Calculated properties

DFT (PBE) gives Cd2SeTe (P3m1) (+3% biaxial strain in the (0001) plane) (remark: without LO-TO splitting) a highest-frequency Γ mode without LO–TO splitting of 161 cm^-1.

DFT (PBEsol) gives Fe₃O₇Sb (R3m, no. 160) a N(E) within ~0.4 eV of EF of 0.257 states/eV per atom, a spin polarisation of the electronic states near the Fermi level of 0.62 % and a largest atomic spin magnetic moment of 4.128 Bohr magnetons.

DFT (PBEsol) gives AgCdMg₂ (Fm3̄m, no. 225) (+2% uniaxial strain along [111]) a cell volume per atom of 19.1 Å3/atom.

DFT (PBEsol) gives Hf₂Se₈SnZr (I4̄2m, no. 121) a cell volume per atom of 23.5 Å3/atom.

MACE-MPA-0 (machine-learned potential) predicts that CsCl-type AlRu has a heat of formation of -0.67 eV per atom. As measured, it has a formation enthalpy of -120 kJ/mol.

SevenNet-l3i5+D3(BJ) (machine-learned potential) gives MoSTe (P3̄m1, no. 164) (+1.6% biaxial strain in the (0001) plane, other dimensions held) a strain energy of 5.543 meV per atom and an average in-plane normal stress (+ tensile, − compressive) of 2.587 GPa.

SevenNet-0 (machine-learned potential) predicts that Bi₂Ca₂OSr₂ (Imm2, no. 44) has a heat of formation of -1.50 eV per atom.

DFT (PBE) gives NbP (Fm3̄m, no. 225) (remark: doubtful) an average vF of 6.036 10⁵ m/s.

DFT (r2SCAN) gives Ba₂O₉SrTi₃ (P3̄m1, no. 164) an electron effective mass of 0.63 m0.

PET-OMAD-S+D3(BJ) (machine-learned potential) gives SnSi2C3 (P3m1) a bulk modulus B of 185 GPa.

DFT (PBE) predicts that rock-salt InN has a cell volume per atom of 12.9 Å3/atom. As measured, InN (P63mc) has a volume of 15.39 Å³/atom (diffraction).

PET-MAD-S 1.6 (machine-learned potential) gives In2GaNAs2 (P3m1) a cell volume per atom of 21.9 Å3/atom.

PET-MAD-S 1.6 (machine-learned potential) gives AsAuK₂ (Cmcm, no. 63) (+1% biaxial strain in the (001) plane) a cell volume per atom of 29.8 Å3/atom.

DFT (PBEsol) gives HfZr3O8 (Amm2) (remark: doubtful) a hole conductivity effective mass (directional harmonic mean) of 1.718 m0.

DFT (PBEsol) predicts that AuTe2I (Pmma) (-1% biaxial strain in the (001) plane) has a strain energy of 1.208 meV per atom and an average in-plane normal stress (+ tensile, − compressive) of -0.630 GPa.

DFT (PBEsol) gives LaO₆Pb₂Ta (C2/m, no. 12) (+3% biaxial strain in the (001) plane, other dimensions held) a calculated energy band gap of 1.97 eV.